crystal	space group	case	method	remark	result	measured
intermetallic MnFeCoNi$_5$	P4/mmm, no. 123	neutral cobalt-site vacancy, 32-site supercell	DFT-PBEsol	-	density of states within about 0.4 eV of the Fermi level 0.951 states/eV per atom; spin polarisation near the Fermi level -17.58 %; net spin moment of the cell 40.08 μB; largest spin moment on one atom 3.066 μB	-
SrAg$_2$AlSb (strontium silver aluminum antimonide)	I4mm, no. 107	-	PET-OMat-S (machine-learned potential)	without LO-TO splitting	top optical phonon 270 cm-1	-
hexagonal WSi2	P6222	-	DFT-r2SCAN	-	energy of formation -0.23 eV/atom	WSi2 (tetragonal, I4/mmm): formation enthalpy -92.9 kJ/mol
Na2AgCuI4	P-42m	-	DFT-PBEsol	-	hole mass (harmonic mean over directions) 1.001 m_e; highest zone-centre vibration of the computed cell 168.0 cm⁻¹	-
TiTa3C3	R3m	-	PET-MAD-S 1.6 (machine-learned potential)	-	shear modulus (Hill average) 136.2 GPa; Young's modulus (Hill average) 343.1 GPa; elastic constant C11 448.2 GPa; elastic constant C12 133.6 GPa; elastic constant C13 135.7 GPa; elastic constant C33 433.1 GPa	-
SnGeO4	Cmmm	-	DFT-HSE06	-	calculated widest gap near the Fermi level 2.826 eV; calculated gap between filled and empty levels 2.826 eV	-
theta-alumina	-	(100) surface, slab thickness = 17.4 Å	PBE0@PBE	-	electron affinity 1.83 eV	Al2O3 (amorphous): electron affinity 3 eV
GaAlO$_3$ (gallium aluminum oxide)	R-3, no. 148	(11-20) surface, slab thickness = 9.9 Å	HSE06@PBE	-	electron affinity 4.54 eV	-
SnGeSe$_4$	P2/m, no. 10	2D sheet, layer count 1	DFT (LDA)	-	ionization energy 5.94 eV	-
Al$_2$NP	P3m1, no. 156	silicon dopant on a phosphorus site, 11.1% Si doping	PBE+D3(BJ)	doubtful	net spin moment of the cell 0.260 μB; largest spin moment on one atom 0.069 μB	-
PdPtSbBi	P3m1, no. 156	(11-20) surface, slab thickness = 8.4 Å	DFT-PBEsol	doubtful	density of states within about 0.2 eV of the Fermi level 0.331 states/eV per atom	-
HfGeZrTiO$_8$	I-4, no. 82	-	DFT-PBEsol	-	elastic constant C33 333.1 GPa; elastic constant C44 35.98 GPa; highest zone-centre vibration of the computed cell 767.1 cm⁻¹; energy of mixing from Hf2ZrTiO8 and Ge2ZrTiO8 in the I-4 structure -50.78 meV/atom; Poisson's ratio (Hill average) 0.397; longitudinal speed of sound in a polycrystal 6.463 km/s	-
VSiC$_2$	R3m, no. 160	-	DFT-r2SCAN	-	density of states within about 0.4 eV of the Fermi level 0.442 states/eV per atom	-
intermetallic TaRu$_3$	Pm-3m, no. 221	neutral ruthenium-site vacancy, supercell size: 32 atoms, chemical potential limit: Ta-rich	DFT-PBEsol	-	defect formation energy 2.35 eV	-
cristobalite silica	P4$_1$2$_1$2, no. 92	-	r²SCAN+D4	doubtful: it includes the strain energy of another functional's geometry	energy of formation -3.07 eV/atom	formation enthalpy -909 kJ/mol, or -3.14 eV/atom (α-cristobalite, 298 K)
intermetallic AlCu	P4/mmm, no. 123	neutral aluminum-site vacancy, 32-site supercell	revPBE	-	density of states within about 0.4 eV of the Fermi level 0.276 states/eV per atom	-
NbN (niobium nitride)	I4$_1$md, no. 109	-	DFT-HSE06	-	calculated band gap 0.84 eV	NbN (Fm-3m): band gap 0 eV (a metal, no gap)
ilmenite-type nickel titanate	-	aluminum dopant on a nickel site, 1 in every 8 substituted	DFT-r2SCAN	-	substitution energy -3.60 eV	-
InGa$_2$As$_3$ (indium gallium arsenide)	I-4m2, no. 119	titanium dopant on an indium site, 1 in every 5 substituted	DFT-PBEsol	-	net spin moment of the cell 0.926 μB; largest spin moment on one atom 0.691 μB	-
Be2Zn3S4Se	R3m	neutral Se-on-S antisite (site 2 of 4), 40-atom cell	PBEsol+D3(BJ)	-	calculated widest gap near the Fermi level 2.036 eV; calculated gap between filled and empty levels 2.036 eV	-
Cd$_2$H$_3$F	Pn-3m, no. 224	-	DFT-r2SCAN	-	mean electron mass 0.34 m_e	-
Hf$_5$SiN$_8$	F-43m, no. 216	neutral silicon antisite on the nitrogen site (next to 4 Hf), 28-site supercell	DFT (LDA)	doubtful	net spin moment of the cell 0.003 μB; largest spin moment on one atom 0.000 μB	-
WGeSi	Cm, no. 8	(010) surface, slab thickness = 4.6 Å	PET-OMat-S (machine-learned potential)	-	surface energy 1.65 J/m2	-
ZnO (zinc oxide)	-	(10-10) surface slab, around 11 angstroms thick, outermost zinc swapped out for magnesium	DFT-PBE	-	calculated smallest direct gap 1.237 eV	-